Ge6SSe3Te2 (C2/m, no. 12)
functional: optB86b-vdW
theoretical bandgap energy: 0.0 eV

CdSnO2 (P4mm, no. 99), on the lattice of ZnSnO2
functional: r2SCAN+D3(BJ)
theoretical direct band gap: 1.259 eV

Zr2Ag (I4/mmm, no. 139), at 1.5 GPa
functional: PBEsol
electronic DOS in a window of about ±0.2 eV centered on the Fermi energy: 0.647 states/eV per atom
mean carrier speed at the Fermi energy: 4.249 10⁵ m/s

IrPd3GeSi3 (R3, no. 146), at 4.5 GPa
functional: PET-MAD-S 1.6 (machine-learned potential)
volume: 14 Å3/atom

LiMnAs (P4/nmm, no. 129), -0.5% biaxial strain in the (001) plane
functional: rSCAN
net magnetic moment μ: 0.0 μ_B/atom

TaVSe5 (I4mm, no. 107), at 1 GPa
functional: PBE
net magnetic moment μ: 0.0 μ_B/atom

HfGeO4 (I-4m2, no. 119)
functional: LDA
theoretical direct band gap: 3.606 eV

SrSi6N8 (Imm2, no. 44), -4.5% uniaxial strain along [001], other dimensions held
functional: PBE+D3
theoretical direct band gap: 3.707 eV

layered LiCoO2, +1.5% uniaxial strain along [0001], other dimensions held
functional: PBE
mean NN distance: 1.984 Å
min. Li–1NN distance: 2.125 Å
d_max from Li to its first coordination shell: 2.125 Å

AgIn (P4/mmm, no. 123), +0.5% biaxial strain in the (100) plane
functional: PET-OMat-S (machine-learned potential)
lowest zone-centre optic mode frequency (negative when imaginary): 72.36 cm^-1

Nb2C (P-3m1, no. 164), at 12 GPa
functional: PBE
relative volume change: -4.780 %

CdHg2Te3 (Imm2, no. 44), -1.2% biaxial strain in the (001) plane
functional: MACE-MPA-0 (machine-learned potential)
strain energy: 1.227 meV atom⁻¹
average of the two in-plane principal stresses (tension taken as positive): -0.450 GPa

Al2PAs (P-4m2)
functional: PBE
remark: without LO-TO splitting
highest Γ-point phonon frequency: 403 cm^-1

cubic perovskite CaTiO3, at 12 GPa
functional: rigid-ion Morse (force field)
volume: 11 Å3/atom
experiment: CaTiO3 (Pnma) at ambient pressure: volume = 11.18 Å³/atom (diffraction)

HfSSe (C2/m, no. 12), +0.75% shear strain between [010] and [001]
functional: optB88-vdW
lowest zone-centre optic mode frequency (negative when imaginary): 52.24 cm^-1

Bi3TeSe2 (P-3m1, no. 164), +3% biaxial strain in the (0001) plane
functional: PBE+D3(BJ)
theoretical bandgap energy: 0.0 eV